Cu6SeS5 [P3m1], at 4.5 GPa by PBE+D3(BJ) -> density of electronic states g(E) within roughly 0.4 eV on either side of the Fermi level 0.315 states/eV per atom
trigonal TiWCN [P3], at a pressure of 2.5 GPa by WC -> calculated energy band gap 0.00 eV
monoclinic TaPtS$_4$ [P2/m] by PBE+D3(BJ) -> V/N 19.1 A^3/atom
orthorhombic SnPbO$_3$ [Amm2], (001)-plane biaxial strain: -2.4% by GGA-PBEsol -> electron band mass 0.27 m_0
orthorhombic NbW$_2$Si$_6$ [C222], +1% [100] uniaxial strain by PW91 -> density of electronic states g(E) within roughly 0.2 eV on either side of the Fermi level 0.248 states/eV per atom
zinc-blende ZnS [F$\bar{4}$3m] by r²SCAN+rVV10 -> V/N 19.3 A^3/atom [measured: volume = 19.84 Å³/atom (diffraction)]
rhombohedral W$_3$Fe [R$\bar{3}$m] by PET-OMat-S (machine-learned potential) -> E$_f$ 0.16 eV atom⁻¹
tetragonal BaSrHfNbO$_6$ [I$\bar{4}$m2] by GGA-PBE -> V/N 14.1 A^3/atom
clinoenstatite (MgSiO$_3$) by GGA-PBE -> minimum nearest-neighbour distance for Mg 2.005 Å
monoclinic ordered Mg$_{0.5}$Zn$_{0.5}$Se [Cm], -2.4% [001] uniaxial strain by GGA-PBE -> V/N 25.6 A^3/atom
tetragonal AuSn$_3$ [I4/mmm], fixed AuIn$_3$ cell by PW91 -> density of electronic states g(E) within roughly 0.2 eV on either side of the Fermi level 0.419 states/eV per atom, mean Fermi velocity ⟨v$_F$⟩ 11.68 10⁵ m/s
ScTeCl, two-dimensional (2D) nanosheet by GGA-PBEsol -> CBM depth below vacuum 4.96 eV
bcc Co by WC -> net spin moment 1.73 μB/atom [measured: saturation moment per atom = 1.41 μB (bcc)]
In4AlGaSe3S3 [Cm] by r2SCAN meta-GGA -> calculated energy band gap 1.69 eV
Sn2CGe [P3m1] by GGA-PBEsol -> density of electronic states g(E) within roughly 0.2 eV on either side of the Fermi level 0.174 states/eV per atom
TiMn2 [P63/mmc], -1.2% biaxial strain in the (0001) plane by r2SCAN meta-GGA -> V/N 15.2 A^3/atom [measured: unstrained TiMn2 (P63/mmc): volume = 13.38 Å³/atom (diffraction)]
cubic Mn3Ga [Fm-3m] by GGA-PBE (remark: not the ground state) -> calculated energy band gap 0.00 eV [measured: Mn3Ga (tetragonal DO22, I4/mmm): band gap = 0 eV (a metal, no gap)]
Be3ZnO3S [Pm] by SevenNet-0 (machine-learned potential) (remark: without LO-TO splitting) -> ω$_{max}$(Γ) 883 1/cm
orthorhombic TiS$_2$ [Pca2$_1$], fixed HfS$_2$ cell by r2SCAN meta-GGA -> direction-averaged hole mass m$_h$ (harmonic mean) 0.484 m_0
cubic ordered In$_{0.75}$Ga$_{0.25}$N [Pm$\bar{3}$m] by GGA-PBE -> mass per unit volume 7.885 g/cm3, average nearest-neighbor distance 2.313 Å, unit cell dimension a 4.626 Å, mean distance between the gallium site and the 6 closest atoms 2.313 Å
cubic CaAgZn$_2$ [Fm$\bar{3}$m] by GGA-PBEsol -> density of electronic states g(E) within roughly 0.2 eV on either side of the Fermi level 0.494 states/eV per atom, mean Fermi velocity ⟨v$_F$⟩ 6.544 10⁵ m/s
tetragonal ordered RuGe$_{0.5}$Si$_{0.5}$ [P4/mmm] by GGA-PBE (remark: without LO-TO splitting) -> ω$_{max}$(Γ) 268 1/cm
rhombohedral GaBO$_3$ [R$\bar{3}$c], fixed InBO$_3$ cell by GGA-PBE -> lowest optical-branch frequency at the BZ center (negative for an imaginary mode) -78.98 1/cm, mean electronic dielectric constant ε$_∞$ 4.407, n$_∞$ (orientational average) 2.099
tetragonal BaSrZr$_2$O$_6$ [P4/mmm], (001)-plane biaxial strain: +3% by optB88-vdW -> calculated energy band gap 3.00 eV
tetragonal HgF [I4/mmm] by r²SCAN+D3(BJ) -> mass per unit volume 10.11 g/cm3, average nearest-neighbor distance 2.177 Å, unit cell dimension a 3.609 Å, c 11.07 Å, avg. 1NN shell distance (F site) 2.177 Å [measured: density = 8.73 g/cm³ (288 K), a = 3.673, c = 10.884 Å]
Pb2ZrTiO6 [P4/mmm], at 2.5 GPa by MACE-MPA-0 (machine-learned potential) -> V/N 13.6 A^3/atom
tetragonal Zn$_2$Sb [P4/nmm] by GGA-PBE -> mass per unit volume 6.647 g/cm3, average nearest-neighbor distance 2.822 Å, unit cell dimension a 4.442 Å, avg. 1NN shell distance (Zn site) 2.957 Å
PtCu2Al3 [Fmm2] by MACE-MPA-0 (machine-learned potential) (remark: without LO-TO splitting) -> ω$_{max}$(Γ) 352 1/cm
trigonal CdZnSSe [P3m1], biaxially strained by +1.5% in the (0001) plane, cell otherwise fixed by TASK -> electron band mass 0.19 m_0
rhombohedral InSn [R$\bar{3}$m] by revPBE (remark: doubtful: it includes the strain energy of another functional's geometry) -> E$_f$ 0.07 eV atom⁻¹
tetragonal PbTiO$_3$ [P4mm], -0.5% [001] uniaxial strain by GGA-PBEsol -> elastic strain energy 0.092 meV/atom, uniaxial stress σ (positive in tension) -0.120 GPa
rhombohedral Mg$_2$AsCl [R3m] by DFT-LDA -> V/N 25.9 A^3/atom